Pb3P2O8 (C2) by PET-OMat-S (machine-learned potential) → atomic volume 15.3 Å3/atom; vs measured: Pb3P2O8 (C2/c): volume 15.05 Å³/atom (diffraction)
LuAu3Al7 (R-3c) by r2SCAN meta-GGA → atomic volume 17.6 Å3/atom; vs measured: volume 17.52 Å³/atom (diffraction)
geikielite (magnesium metatitanate) (R-3) by GGA-PBEsol → atomic volume 10.2 Å3/atom; vs measured: volume 10.25 Å³/atom (diffraction)
In5GaP6 (P3m1), -0.75% uniaxial strain parallel to [0001] by GGA-PBEsol → atomic volume 24.4 Å3/atom